Calculated properties

compound	space group	system	experiment	functional	remark	result
Y2Sc2SeS3	Pm, No. 6	-	-	DFT-HSE06	-	formation energy -2.0 eV per atom
SrMn2Sb2	P-3m1	+2% biaxial strain in the (0001) plane, other dimensions held	-	DFT-r2SCAN	not the ground state; doubtful: it relaxed to a cell whose proportions differ from the given one's by over 8%; without LO-TO splitting	highest zone-center phonon frequency 174 cm⁻¹
MoGaO3	P21/m, No. 11	-	-	SCAN	not the ground state	net magnetic moment 0.6 μB per atom
YRuIr	Imma, No. 74	-	-	DFT-HSE06	-	volume 18 Å³ per atom
Au2H2SeS	Cm, No. 8	-	-	RPA@r2SCAN	doubtful: it includes the strain energy of another functional's geometry	energy of mixing from AuHS and AuHSe in the Aem2 structure 2.727 meV/atom
SnGe7	I-42m	-	SnGe7 (alloy, Fd-3m): band gap = 0.44 eV (film, 295 K, micro-photoluminescence peak of the direct band-edge emission)	DFT-PBEsol	-	calculated band gap 0.0 eV
Cd3Pt4Ag	I4/mmm, No. 139	-	-	DFT-PBEsol	-	volume 16 Å³ per atom
Rh5Ru	P4/mmm, No. 123	-	-	MS-PBEl	-	density of states within about 0.2 eV of the Fermi level 1.094 states/eV per atom
SrPtAs	I41md, No. 109	-	-	DFT-PBEsol	-	resistivity from phonons at 300 K (along c) 45.65 μΩ cm; electrons' mean free path at 300 K 5.229 nm
Sc4Ga7Si	Cm, No. 8	-	-	PET-OMAD-S (machine-learned potential)	-	formation energy -0.5 eV per atom
Sc3NiCu2	Cmmm, No. 65	pressure: 2 GPa	-	CHGNet 0.3.0 (machine-learned potential)	without LO-TO splitting	highest zone-center phonon frequency 160 cm⁻¹
TiNbSi4C6	Pmm2, No. 25	-	-	HISS	without LO-TO splitting	highest zone-center phonon frequency 925 cm⁻¹